FeSb2S4 (Pnma): calculated and measured properties

### Volume
| source | value | notes |
|---|---|---|
| PET-MAD-S 1.6 (machine-learned potential) | 20.41 Å³/atom | calculated |
| measured | 21.65 Å³/atom | diffraction |
| measured | 21.77 Å³/atom | diffraction |